gallium selenide, 2D form by vdW-DF-cx -> CBM effective mass 0.16 m_e
MoSeTe (space group P-6m2), +2% biaxial strain in the (0001) plane by HSE06@PBE -> calculated direct gap Eg,dir 0.933 eV
tetragonal ordered Si0.5Ge0.5 (space group #119) by rVV10 -> density of electronic states g(E) within roughly 0.2 eV on either side of the Fermi level 0.379 states/eV per atom, mean Fermi speed 13.10 10⁵ m/s
trigonal RuMo (space group #164) by TPSS -> density of electronic states g(E) within roughly 0.2 eV on either side of the Fermi level 1.035 states/eV per atom
cubic cesium hexabromostannate (space group #225) by PET-MAD-S 1.6 (machine-learned potential) -> GH 5.86 GPa, E_Hill 14.93 GPa, c11 15.78 GPa, c12 8.65 GPa, c44 8.17 GPa, VRH Poisson's ratio 0.274
MnCoNi2 (space group Pmmm), +1% uniaxial strain along [100] by PBEsol -> lattice parameter a 2.486 Å, length of lattice vector b 3.486 Å, cell length c 4.944 Å, density ρ 8.962 g cm⁻³, average nearest-neighbor distance ⟨dNN⟩ 2.443 Å, shortest Co nearest-neighbour distance 2.459 Å
rhombohedral Ga2Sc5N7 (space group #166), (0001) in-plane biaxial strain of +1.5% by PBE -> volume per atom 11.3 Å³/atom
tetragonal PZT 50/50 (space group #123), at 9 GPa by HSE06 -> calculated band gap Eg 2.81 eV
Li2TaNbO6 (space group R-3) by vdW-DF -> c13 94.88 GPa, c33 259.6 GPa, c44 105.9 GPa, VRH Poisson's ratio 0.220, longitudinal acoustic velocity (polycrystalline average) 6.778 km s⁻¹, polycrystalline shear wave velocity 4.060 km s⁻¹
fluorite-type CoSi2 (space group Fm-3m) by PBE -> density of electronic states g(E) within roughly 0.2 eV on either side of the Fermi level 0.354 states/eV per atom, mean Fermi speed 7.314 10⁵ m/s
trigonal ordered In0.5Ga0.5Sb (space group #156), uniaxial strain ε = -2% along [11-20] by PET-OMAD-S (machine-learned potential) -> wavenumber of the lowest-lying optical phonon at the Brillouin zone centre (negative if imaginary) 32.67 cm⁻¹
berlinite aluminum phosphate, [0001]–[11-20] shear strain: +4.5% by revPBE -> calculated band gap Eg 5.68 eV [measured: unstrained AlPO4 (phase not stated): optical gap 8.1 eV]
orthorhombic Fe7Cr5Y (space group #44), (001) in-plane biaxial strain of +2% by PET-OMat-S (machine-learned potential) -> energy relative to the unstrained structure 8.170 meV atom⁻¹, average in-plane stress (tensile positive) 5.149 GPa
orthorhombic ordered NiGe0.5Si0.5 (space group #31), (010) in-plane biaxial strain of -1% by PBE -> density of electronic states g(E) within roughly 0.2 eV on either side of the Fermi level 0.309 states/eV per atom, energy relative to the unstrained structure 1.959 meV atom⁻¹, average in-plane stress (tensile positive) -2.035 GPa
monoclinic ordered Hf0.5Ti0.5Ge (space group #11), cell parameters taken from HfTiSi2 by PBE -> total DOS at the Fermi energy 0.187 states/eV per atom
TaPtS2Se2 (space group P-3m1), +1% biaxial strain in the (0001) plane, other dimensions held by MS2 -> density of electronic states g(E) within roughly 0.2 eV on either side of the Fermi level 0.326 states/eV per atom
orthorhombic Zr2CaBaO6 (space group #25) by PBEsol (remark: doubtful) -> harmonic mean of the directional hole effective masses 1.808 m_e
cubic Fe8Zr6Be15 (space group #225) by PBE -> lattice parameter a 11.06 Å
Nb7Mo (space group Pm-3) by PET-MAD-S 1.6 (machine-learned potential) -> wavenumber of the lowest-lying optical phonon at the Brillouin zone centre (negative if imaginary) 110.1 cm⁻¹
orthorhombic GaB5N3P3 (space group #38), at 1.5 GPa by PBE+D3(BJ) -> distance from phosphorus to the furthest atom in its first coordination sphere 1.984 Å, (V − V0)/V0 -4.601 %
tetragonal In3P2As (space group #119) by r2SCAN -> θD from elastic constants 283.9 K
MgSiP2 (space group P3m1) by PBE -> density of electronic states g(E) within roughly 0.2 eV on either side of the Fermi level 0.158 states/eV per atom, mean Fermi speed 2.466 10⁵ m/s
In3AlGa2Se6, sheet, +1.2% biaxial strain in its plane by PW91 (remark: doubtful) -> valence band maximum below the vacuum level 5.85 eV
rhombohedral indium oxide, [1-100]–[0001] shear strain: +1.5% by r2SCAN (remark: without LO-TO splitting) -> highest optical phonon frequency at Γ 612 cm⁻¹ [measured: unstrained In2O3 (R-3c): highest zone-centre phonon 590.3 cm⁻¹ (powder, room-temperature Raman scattering)]
rhombohedral ordered Sc0.8Al0.2N (space group #166) by LAK -> calculated direct gap Eg,dir 1.921 eV
trigonal Zn2CdS2Se (space group #156), cell parameters taken from MgZn2S2Se by PBEsol -> average nearest-neighbor distance ⟨dNN⟩ 2.340 Å, mean Cd-site bond distance (CN = 4) 2.495 Å
MgPdF4 (space group Cmmm) by PBEsol -> E_f -2.20 eV per atom
tetragonal ordered Zr0.75Hf0.25O2 (space group #123), at 3 GPa by PBE+rVV10L (remark: doubtful) -> harmonic mean of the directional hole effective masses 0.710 m_e
tetragonal Cs2GeSnBr2Cl4 (space group #139) by PBEsol (remark: doubtful: the gap is so narrow that the bands may be inverted) -> harmonic mean of the directional hole effective masses 0.040 m_e
monoclinic Pt3NiGe2Si2 (space group #6) by MACE-MPA-0 (machine-learned potential) -> bulk modulus B 159 GPa
wurtzite cadmium telluride (space group #186), (0001) in-plane biaxial strain of +1% by SevenNet-0 (machine-learned potential) -> energy relative to the unstrained structure 1.267 meV atom⁻¹, average in-plane stress (tensile positive) 0.554 GPa
trigonal HgCd2Zn2Se5 (space group #156) by PBE -> volume per atom 27.5 Å³/atom